We ran r²SCAN on In2ScAlO6 in P-6m2 and found that its calculated smallest direct gap is 3.131 eV.

When CsTlF3 in Fm-3m is calculated with HSE06@PBE, the calculated smallest direct gap is 3.326 eV.

When LiGeTaO5 in C2/c (-1.2% [010] uniaxial strain) is calculated with HSE06@PBE, the calculated smallest direct gap is 5.770 eV.

We ran HSE06 on a sheet of SnCdSSe (+0.8% biaxial strain in its plane) and found that its calculated smallest direct gap is 1.241 eV.

In experiments on NiPS3 (C2/m), the optical gap is 1.8 eV (roughly, the onset of absorption above weak d–d peaks, between 10 and 400 K, by spectroscopic ellipsometry, on a single crystal). In experiments on unstrained NiPS3 (monoclinic layered honeycomb, C2/m), the ordered moment is 1.05 μB (for Ni, quoted from earlier experiment). When NiPS3 in C2/m (ε_biax = +1.5% in the (001) plane) is calculated with r2SCAN0, the calculated smallest direct gap is 4.218 eV and the largest spin moment on one atom is 1.652 μB.

When K4Na4SiGe3As8 in C2 (-3.6% biaxial strain in the (001) plane) is calculated with PBE0@PBE, the calculated smallest direct gap is 2.131 eV.

When MgCd2Te3 in I-4m2 is calculated with HSE06@PBE, the calculated smallest direct gap is 1.793 eV.

We ran GW (G0W0@PBE) on tetragonal BaO2 in I4/mmm and found that its calculated smallest direct gap is 3.981 eV.

When In3GaSe4 in P3m1 (+1.5% [1-100] uniaxial strain) is calculated with LDA (remark: doubtful: the gap is so narrow that the bands may be crossed or inverted), the calculated smallest direct gap is 0.047 eV.

When MgHgZn3S5 in R3m is calculated with HSE06, the calculated smallest direct gap is 1.954 eV.

In the lab, unstrained GaAs0.6P0.4 (alloy, F-43m) shows a band gap of 1.91 eV (300 K). We ran PBE on Ga5P2As3 in Cm (+1.5% [100] uniaxial strain) and found that its calculated smallest direct gap is 0.925 eV.

In experiments on BaO (NaCl type, Fm-3m) at ambient pressure, the smallest direct gap is 3.98 eV (single crystal, 2 K, direct gap at X point). When rock-salt BaO (under 4 GPa pressure) is calculated with LDA, the calculated smallest direct gap is 1.558 eV.

We ran HSE06@PBE on Hg2As3I in C2/c and found that its calculated smallest direct gap is 1.270 eV.

When RbAgO in I4/mmm is calculated with LDA, the calculated smallest direct gap is 1.490 eV.

We ran LDA on K2ZnZrSe4 in F-43m and found that its calculated smallest direct gap is 1.031 eV.

We ran LDA on InGa3TeSe3 in P3m1 (+3% biaxial strain in the (0001) plane) (remark: doubtful: the gap is so narrow that the bands may be crossed or inverted) and found that its calculated smallest direct gap is 0.095 eV.

When a 2D sheet of WSeS (uniaxial strain of +2.25% parallel to the shortest primitive vector, no Poisson relaxation) is calculated with LAK, the calculated smallest direct gap is 1.698 eV.

As measured, SrO (NaCl structure, Fm-3m) at ambient pressure has a smallest direct gap of 5.79 eV (2 K, at X). When rock-salt SrO in Fm-3m (at 2 GPa) is calculated with PBE, the calculated smallest direct gap is 3.386 eV.

When Ba2TiSnO6 in P4/mmm (+3% [110] uniaxial strain) is calculated with RPBE, the calculated smallest direct gap is 1.978 eV.

Experiment gives Ag2O (Pn-3m) a band gap of 1.4 eV. We ran HSEsol on cubic Ag2O and found that its calculated smallest direct gap is 1.155 eV.

When W2MoO9 in Cmmm (strained +2.25% in shear between [010] and [100]) is calculated with PBE (remark: doubtful: the gap is so narrow that the bands may be crossed or inverted), the calculated smallest direct gap is 0.846 eV.

When BaCaZr2O6 in Imm2 is calculated with HSE06@PBE, the calculated smallest direct gap is 5.649 eV.

Experiment gives CsCl (Pm-3m) a band gap of 8.3 eV. We ran PBEsol on rock-salt CsCl and found that its calculated smallest direct gap is 4.958 eV.

When Cs2Hg2Sb2SeS5 in Cm is calculated with PBE+D3(BJ), the calculated smallest direct gap is 1.401 eV.

When calcite-type GaBO3 (ε_biax = +1.5% in the (0001) plane) is calculated with LDA, the calculated smallest direct gap is 3.359 eV.

We ran HSE06@PBE on Cd3Pb3S5Se in P3m1 and found that its calculated smallest direct gap is 1.502 eV.

We ran PBEsol+U on pyrophanite (MnTiO3) and found that its calculated smallest direct gap is 2.675 eV.

We ran optB88-vdW on HfZrBr8 in P2 (lattice parameters set to HfZrCl8 values) and found that its calculated smallest direct gap is 2.449 eV.

We ran LDA on GeSiO4 in Cmmm (-1% [100] uniaxial strain) and found that its calculated smallest direct gap is 3.453 eV.

When ScInO3 in R3c (ε_biax = -2.4% in the (0001) plane) is calculated with mBJ, the calculated smallest direct gap is 4.949 eV.

We ran HSE06@PBE on Zn4WO7 in F-43m (ε_biax = -1% in the (111) plane) and found that its calculated smallest direct gap is 4.796 eV.

We ran r²SCAN on CaFCl in P63/mmc (+1.5% [1-100] uniaxial strain) and found that its calculated smallest direct gap is 6.208 eV.